{"formula": "cubic CGaLi", "sg": "F-43m, No. 216", "xc": "PET-OMat-S (machine-learned potential)", "volume [Å^3/atom]": 10.3}
{"formula": "WRu5", "sg": "P-62m", "xc": "DFT-LDA", "volume [Å^3/atom]": 13.4}
{"formula": "monoclinic Lu2SbTe", "sg": "C2/m, No. 12", "xc": "r2SCAN+D3(BJ)-ATM", "volume [Å^3/atom]": 27.4}
{"formula": "rhombohedral RbS2Y", "sg": "R-3m, No. 166", "case": "at 2 GPa", "xc": "DFT-LDA", "volume [Å^3/atom]": 24.7, "experiment": "RbS2Y (R-3m) at ambient pressure: volume 26.95 Å³/atom (302 K, diffraction)"}
{"formula": "Li2Ni4As3P", "sg": "Amm2", "xc": "DFT (r2SCAN)", "volume [Å^3/atom]": 14.5}
{"formula": "tetragonal ordered CsO4I0.5Br0.5", "sg": "I-4m2, No. 119", "case": "+1% biaxial strain in the (001) plane", "xc": "DFT (PBEsol)", "volume [Å^3/atom]": 21.4}
{"formula": "Ta2Pd", "sg": "P4/nmm", "case": "at 2 GPa", "xc": "hybrid DFT (HSE06)", "volume [Å^3/atom]": 16.8}
{"formula": "hexagonal Al6IrSi2", "sg": "P-62m, No. 189", "xc": "MS-B86bl", "volume [Å^3/atom]": 16.1}
{"formula": "tetragonal ordered Rb0.5K0.5LiSe", "sg": "P4mm, No. 99", "xc": "PET-MAD-S 1.6 (machine-learned potential)", "volume [Å^3/atom]": 25.6}
{"formula": "hexagonal AsMgNa", "sg": "P-6m2, No. 187", "xc": "DFT-LDA", "volume [Å^3/atom]": 24.4, "experiment": "AsMgNa (P4/nmm): volume 23.18 Å³/atom (diffraction)"}
{"formula": "3R-MoSSe", "sg": "R3m", "case": "+0.75% biaxial strain in the (0001) plane", "xc": "r2SCAN+D3(BJ)", "volume [Å^3/atom]": 19.3}
{"formula": "trigonal Hf2S6Ti", "sg": "P-3m1, No. 164", "case": "+2% biaxial strain in the (0001) plane", "xc": "DFT-LDA", "volume [Å^3/atom]": 20.3}
{"formula": "cubic SSnTe", "sg": "F-43m, No. 216", "xc": "mBEEF", "volume [Å^3/atom]": 29.4}
{"formula": "MgLa2SnO6", "sg": "R-3", "xc": "DFT-LDA", "volume [Å^3/atom]": 12.4}
{"formula": "tetragonal ordered Mg0.5Zn0.5Se", "sg": "I-42d, No. 122", "xc": "DFT-LDA", "volume [Å^3/atom]": 23.4}
{"formula": "triclinic Al2CdSeTe3", "sg": "P1, No. 1", "xc": "hybrid DFT (HSE06)", "volume [Å^3/atom]": 31.3}